Task: estimate the HSE06@PBE result for antifluorite Li2Se (Fm-3m) (6 GPa).
Answer: computed band-gap energy 3.7 eV

Q: What does HSE06@PBE give for rocksalt NaCl (Fm-3m) (6 GPa)?
A: The computed band-gap energy is 7.2 eV.
When NaCl (NaCl type, Fm-3m) at ambient pressure is measured, the band gap is 8.5 eV.

Q: What does PBE give for GaAlN2 (R-3m) (+2% biaxial strain in the (11-20) plane, other dimensions held)?
A: The computed band-gap energy is 1.9 eV.

Task: estimate the PBEsol result for quartz (SiO2) (P3_121) (biaxially strained by -1% in the (0001) plane).
Answer: computed band-gap energy 5.7 eV
Measurements on unstrained SiO2 (quartz, P3121) find a band gap of 9.0 eV (approximate).

Task: estimate the RPBE+D3 result for tetragonal MgZn2O3 (I-4m2) (+4.5% strain applied along the [001] axis).
Answer: computed band-gap energy 1.4 eV
In the lab, MgZn2O3 (alloy, P63mc) shows a band gap of 3.99 eV (film, optical transmission).

Task: estimate the PBE0@PBE result for rocksalt BaS (Fm-3m).
Answer: computed band-gap energy 3.7 eV
Measurements on it find a band gap of 4.0 eV.

Task: estimate the WC+SOC result for zinc-blende GaAs (F-43m).
Answer: computed band-gap energy 0.2 eV
In experiments on it, the band gap is 1.35 eV (direct).

Task: estimate the GFN1-xTB (tight binding) result for tetragonal GeSi3 (P-4m2) (under +3% shear between [110] and [001]) (remark: doubtful: the gap is so narrow that the bands may be crossed or inverted).
Answer: computed band-gap energy 0.1 eV

Task: estimate the PBE+D3(BJ) result for cubic NaGe3 (Pm-3m).
Answer: computed band-gap energy 0.0 eV

Q: What does vdW-DF2 give for orthorhombic SrPd (Cmcm) (constrained to the LaPd lattice)?
A: The computed band-gap energy is 0.0 eV.

Task: estimate the PBEsol result for hexagonal Li3As (P6_3/mmc) (constrained to the Li3P lattice).
Answer: computed band-gap energy 0.4 eV

Task: estimate the HSE06@PBE result for tetragonal MgZnO2 (P4/mmm) (under +1.5% shear between [001] and [100]).
Answer: computed band-gap energy 3.5 eV
In the lab, Mg0.5Zn0.5O (alloy) shows a band gap of 4.5 eV (film).

Task: estimate the HSE06@PBE result for ZnAl2O4 spinel (12 GPa).
Answer: computed band-gap energy 6.4 eV

Task: estimate the LDA result for bcc Rb.
Answer: computed band-gap energy 0.0 eV
In the lab, it shows a band gap of 0 eV (a metal, no gap).

Q: What does HSE06@PBE give for zincblende AlP (F-43m) (biaxially strained by +3% in the (001) plane)?
A: The computed band-gap energy is 2.0 eV.
As measured, unstrained AlP (zincblende, F-43m) has a band gap of 2.49 eV (0 K, indirect).

Task: estimate the HSE06@PBE result for wurtzite CdSe (P6_3mc) (4 GPa).
Answer: computed band-gap energy 1.6 eV
Measurements on CdSe (α, P63mc) at ambient pressure find a band gap of 1.74 eV (298 K).

Task: estimate the PBEsol result for α-Zr2N2S (8 GPa).
Answer: computed band-gap energy 0.5 eV
In the lab, Zr2N2S (P63/mmc) shows an optical gap of 2.9 eV (film, nanostructure, 99 nm, ellipsometry).

Q: What does PBE give for trigonal Hf2CO (P-3m1) (constrained to the Hf2CN lattice)?
A: The computed band-gap energy is 0.0 eV.

Task: estimate the TPSS result for MgBe2N2 (P-3m1) (-0.5% uniaxial strain along [0001]).
Answer: computed band-gap energy 4.1 eV

Q: What does GLLB-SC give for ZnSiN2 (R3m) (+1.5% biaxial strain in the (11-20) plane)?
A: The computed band-gap energy is 1.7 eV.

Task: estimate the PBEsol result for orthorhombic TiNbCu2 (Pmmm).
Answer: computed band-gap energy 0.0 eV

Task: estimate the HSE06@PBE result for cubic RbI (Pm-3m) (constrained to the CsI lattice).
Answer: computed band-gap energy 4.0 eV
Measurements on unstrained RbI (rocksalt, Fm-3m) find a band gap of 6.1 eV.

Q: What does HSE06 give for galena (PbS) (Fm-3m)?
A: The computed band-gap energy is 0.9 eV.
Experiment gives it a band gap of 0.4 eV (bulk).

Task: estimate the AM05 result for B2 MgY (Pm-3m).
Answer: computed band-gap energy 0.0 eV

Q: What does PBE+D3(BJ) give for 2H-SnS2 (-2.25% strain applied along the [1-100] axis)?
A: The computed band-gap energy is 1.1 eV.
In experiments on unstrained SnS2 (berndtite, P-3m1), the band gap is 2.1 eV.

Q: What does PBE+D3(BJ) give for zincblende InP (F-43m) (-1.5% strain applied along the [111] axis)?
A: The computed band-gap energy is 0.6 eV.
Measurements on InP (F-43m) find a band gap of 1.3 eV (p-type).

Task: estimate the PBE result for cubic Laves phase LaAl2 (Fd-3m).
Answer: computed band-gap energy 0.0 eV
Experimentally, it has a band gap of 0 eV (a metal, no gap).

Q: What does PBEsol give for tetragonal Ta2Mo2CN (I-4m2)?
A: The computed band-gap energy is 0.0 eV.

Q: What does PBEsol give for chalcopyrite AgAlSe2?
A: The computed band-gap energy is 1.1 eV.
In the lab, it shows a band gap of 2.55 eV.

Task: estimate the PBE result for cubic CdHg3Se4 (P-43m).
Answer: computed band-gap energy 0.0 eV

Task: estimate the LDA result for trigonal TiMoC (P3m1).
Answer: computed band-gap energy 0.0 eV

Task: estimate the GW (G0W0@PBE) result for Na3As-type Li3P (biaxially strained by -1% in the (11-20) plane).
Answer: computed band-gap energy 1.4 eV